Formula	Space group	Case	observed	Method	Remark	Result
PdNi₃Au₃In₃	P3m1	-0.8% biaxial strain parallel to (0001)	-	PET-OMat-S (machine-learned potential)	-	strain energy per atom 1.378 meV per atom; average of the two in-plane principal stresses (tension taken as positive) -1.562 GPa
Ta₃WSi₃	R3m	-	-	r2SCAN	-	atomic volume 17 Å³ per atom
La4SiGe3	Cm	-	-	LDA	doubtful: it includes the strain energy of another functional's geometry	formation enthalpy -0.8 eV/atom
Nb₃Se₂Te₄	P6̄m2	-	-	r2SCAN+rVV10	-	formation enthalpy -0.6 eV/atom
HfO₂ (hafnium oxide)	Pbcn	under uniaxial strain of +1.5% in the [001] direction, other dimensions fixed	-	r2SCAN	doubtful: two programs disagree under PBEsol	strain energy per atom 2.580 meV per atom
BaMgAg₂Al	I4̄m2	-	-	vdW-DF-cx	-	theoretical VBM–CBM gap 0.0 eV
Mn₃Al₃SiGe₂	Aem2	-	-	HSE06	-	theoretical VBM–CBM gap 1.9 eV
HfNb₂Cr₂N₅	Imm2	-	-	PBEsol	-	electronic DOS in a window of about ±0.2 eV centered on the Fermi energy 0.467 states/eV per atom; near-E_F spin polarization -0.47 %; max. atomic spin moment m_s 2.115 μ_B
Zr₆PdSe₂	P6̄2m	-	-	PBEsol	-	theoretical VBM–CBM gap 0.0 eV
MnC4N6	P42/mnm	-	-	DD-RSH-CAM	not the ground state	magnetic moment 0.5 μB per atom
RhSn₂	Fddd	-	RhSn2 (I4/mcm): volume 19.25 Å³/atom (diffraction)	PBEsol	-	atomic volume 20 Å³ per atom
Hg₂Cd₄S₃Se₃	P3m1	-	-	MACE-MPA-0+D3(BJ) (machine-learned potential)	-	VRH shear modulus G 12.03 GPa; isotropic Young's modulus in the Voigt–Reuss–Hill (VRH) scheme 33.39 GPa; elastic stiffness coefficient c11 66.30 GPa; elastic stiffness coefficient c12 44.51 GPa; elastic stiffness coefficient c13 35.66 GPa; elastic stiffness coefficient c33 81.85 GPa
C2F3N	Cmc21	at 3 GPa	-	rVV10	-	electron effective mass 1.93 m_0
Mg₂NCl (magnesium nitride chloride)	P6̄m2	-	-	r2SCAN+rVV10	-	electronic DOS in a window of about ±0.4 eV centered on the Fermi energy 0.711 states/eV per atom
Na2AgBiS4	P4/n	P-4 order with 33% unlike pairs	-	AM05	doubtful: it includes the strain energy of another functional's geometry	formation enthalpy -0.4 eV/atom
LiCa2AgCl6	R3	at 0.5 GPa	-	r2SCAN	-	theoretical VBM–CBM gap 4.3 eV